Computed values

- ZrPtS₂Te₂ (P3m1, no. 156): r2SCAN+rVV10 B_0 32 GPa
- CdTiSO₆ (P312, no. 149): GGA-PBEsol B_0 142 GPa
- SrZn₂AlSi (Imm2, no. 44): HSEsol B_0 68 GPa
- D022 WNi₃: GGA-PBEsol B_0 277 GPa
- NiAs-type MgSe: r²SCAN B_0 67 GPa [experiment: MgSe (Fm-3m): bulk modulus = 62.8 GPa (powder, energy-dispersive X-ray diffraction under pressure)]
- BaYPd₂P₂ (P3̄m1, no. 164): HSE B_0 93 GPa
- ordered LiIn₀.₇₅Ga₀.₂₅ (P4/mmm, no. 123): GGA-PBEsol B_0 32 GPa
- KAuF₆ (R3̄, no. 148): BEEF-vdW B_0 20 GPa
- PtCoSi₂ (P2₁, no. 4): MACE-MPA-0 (machine-learned potential) B_0 207 GPa
- MgZr₃N (Pm3̄m, no. 221): DFT-LDA B_0 143 GPa
- AgCu₂Al₂ (P3m1, no. 156): PET-MAD-S 1.6 (machine-learned potential) B_0 107 GPa
- MgGa₂SnAs₄ (I4̄2m, no. 121): PBE0 B_0 63 GPa
- V₃Mo₂Ru (P4/mmm, no. 123): GGA-PBEsol B_0 255 GPa
- Zn4Se2STe (Pm): rVV10 B_0 26 GPa
- SrAg5Zn (I-4m2): GGA-PBEsol B_0 81 GPa
- Nb4Au3 (P6/mmm): MACE-MPA-0 (machine-learned potential) B_0 189 GPa
- Ti₂MoAu (Fm3̄m, no. 225): EAM (force field) B_0 147 GPa
- CdHg3SeTe3 (R3m): PET-MAD-S 1.6 (machine-learned potential) B_0 40 GPa
- ordered Cs₁.₅Rb₀.₅Se (P4̄m2, no. 115): PET-OMAD-S (machine-learned potential) B_0 14 GPa
- SrGa2Ge2 (P-3m1): PET-OMat-S (machine-learned potential) (remark: doubtful: the cell is unstable against strain in DFT) B_0 43 GPa
- Y₂Zr₂Ag (I4/mmm, no. 139): SevenNet-0 (machine-learned potential) (remark: doubtful: it relaxed to a cell whose proportions differ from the given one's by over 8%) B_0 54 GPa
- InAl₂Sb₃ (Pmn2₁, no. 31): PET-OMAD-S (machine-learned potential) B_0 48 GPa
- LaYMo₂B₂N₂ (P4mm, no. 99): PET-OMat-S (machine-learned potential) B_0 170 GPa
- ZrAu₃ (I4/mmm, no. 139): MACE-MPA-0 (machine-learned potential) B_0 97 GPa